DFT results

optB88-vdW run on SrSbO₂Cl (space group P2₁/m) finished: directional harmonic mean hole mass ⟨1/m_h*⟩⁻¹ = 1.362 mₑ
PET-MAD-S 1.6 (machine-learned potential) run on LaYIr₂As₂ (space group Pmm2), superlattice with a 2 + 2 repeat finished: E_form = -1.11 eV atom⁻¹
r2SCAN run on RbZnP (space group P63/mmc) finished: second-order elastic constant C33 = 60.34 GPa, second-order elastic constant C44 = 18.03 GPa, Poisson's ratio (Voigt–Reuss–Hill average) = 0.215, aggregate compressional wave velocity V_P = 4.530 km/s, shear sound speed (polycrystalline) = 2.731 km/s, elastic Debye temperature θ_D = 303.4 K
SevenNet-0 (machine-learned potential) run on ZrTaV₂GeSi (space group P4mm), superlattice with a 1 + 1 repeat finished: E_form = -0.62 eV atom⁻¹
HSE06+BSE run on rutile TiO₂ finished: optical transition energy (median) = 5.510 eV
r2SCAN run on MoFePt2 (space group P4/mmm) finished: volume per atom = 14.5 Å³ per atom
PBEsol run on AgHgAlGaO₄ (space group P3m1), superlattice with a 1 + 1 repeat finished: E_form = -1.63 eV atom⁻¹
PET-OMat-S (machine-learned potential) run on Na₂SrS₂ (space group P3̄m1) finished: volume per atom = 25.1 Å³ per atom
PET-OMat-S (machine-learned potential) run on MnCoFe₂Al₈ (space group P4/mmm), superlattice with a 1 + 1 repeat finished: bulk modulus B_0 = 136 GPa
vdW-DF2 run on Ti₂Cu₃ (space group P4/nmm) (remark: doubtful: it includes the strain energy of another functional's geometry) finished: E_form = -0.06 eV atom⁻¹ [experiment: formation enthalpy -46.8 kJ/mol (calorimetry)]
PET-OMat-S (machine-learned potential) run on CoPdNi₆Ge₄ (space group P4mm), superlattice with a 2 + 2 repeat finished: E_form = -0.27 eV atom⁻¹
r2SCAN run on EuZnGe (space group P6₃/mmc) finished: E_form = -0.69 eV atom⁻¹
PBEsol run on CaCoSn (space group P4/nmm) finished: ρ = 5.592 g cm⁻³, mean nearest-neighbour (NN) spacing = 2.706 Å, unit cell dimension a = 4.369 Å, length of lattice vector c = 6.775 Å, avg. distance from Sn to its 4 NNs = 2.548 Å
PBEsol run on TiNi₂SiGe (space group P4/mmm), superlattice with a 2 + 2 repeat finished: D(E) averaged from about 0.4 eV below to about 0.4 eV above E_F = 0.722 states/eV per atom
SCAN run on α2-Ti₃Al (remark: doubtful: it includes the strain energy of another functional's geometry) finished: E_form = -0.30 eV atom⁻¹ [experiment: formation enthalpy -101.2 kJ/mol (from fcc Al and alpha-Ti)]
SevenNet-l3i5 (machine-learned potential) run on TaRh (space group P4/mmm) finished: arithmetic mean of the Voigt and Reuss shear moduli = 40.22 GPa, Hill-averaged Young's modulus = 114.3 GPa, second-order elastic constant C11 = 274.9 GPa, second-order elastic constant C12 = 222.2 GPa, second-order elastic constant C13 = 224.9 GPa, second-order elastic constant C33 = 297.4 GPa
HSE06 run on Ba₂CuAgSb₂ (space group P3̄m1), superlattice with a 2 + 2 repeat finished: E_form = -0.89 eV atom⁻¹
SCAN+rVV10 run on Fe₄Ti₂SiGe (space group P4/nmm), superlattice with a 2 + 2 repeat (remark: doubtful) finished: m_e* = 1.71 mₑ
HSE06 run on Cs₂Tl₂NiPdSe₄ (space group Pmm2), superlattice with a 1 + 1 repeat finished: calculated band-gap energy = 1.07 eV
MACE-MPA-0 (machine-learned potential) run on ZnSnAsP (space group I212121), 1 + 1 superlattice finished: volume per atom = 24.7 Å³ per atom
r2SCAN+rVV10 run on PdPtAuZn (space group P4/mmm), superlattice with a 2 + 2 repeat (remark: doubtful: it includes the strain energy of another functional's geometry) finished: E_form = -0.31 eV atom⁻¹
HSE06 run on SiGe (space group P2₁), superlattice with a 4 + 4 repeat finished: volume per atom = 19.3 Å³ per atom
HSE06 run on OsN₂ (space group Pnnm) finished: bulk modulus B_0 = 408 GPa [experiment: bulk modulus 358 GPa (synchrotron XRD in diamond-anvil cell)]
N12-SX run on Ti₂Ir₂SiGe (space group P6̄m2) finished: calculated band-gap energy = 0.00 eV
MACE-MPA-0 (machine-learned potential) run on BaSrCu₂Si₄ (space group Amm2), superlattice with a 1 + 1 repeat finished: volume per atom = 20.4 Å³ per atom
r2SCAN run on Hf₂Zr₂C (space group P4/mmm), superlattice with a 3 + 3 repeat finished: volume per atom = 19.3 Å³ per atom
LDA (VWN) run on B19 TiAu (space group Pmma) finished: D(E) averaged from about 0.4 eV below to about 0.4 eV above E_F = 1.245 states/eV per atom, spin polarization around the Fermi energy = 3.25 %
r2SCAN+rVV10 run on VCo₂Si₃ (space group R3m) finished: D(E) averaged from about 0.4 eV below to about 0.4 eV above E_F = 0.454 states/eV per atom
r2SCAN run on AlGaN₂ (space group R3m), superlattice with a 2 + 2 repeat finished: volume per atom = 10.9 Å³ per atom
BEEF-vdW run on LaAgCdP₂ (space group P3m1) finished: directional harmonic mean hole mass ⟨1/m_h*⟩⁻¹ = 0.289 mₑ
HSE06 run on RbCs₂Cu₃P₂ (space group R3̄m) finished: volume per atom = 29.0 Å³ per atom
optB88-vdW run on AuNiO₂ (space group R3̄m) finished: net magnetization = 0.23 Bohr magnetons per atom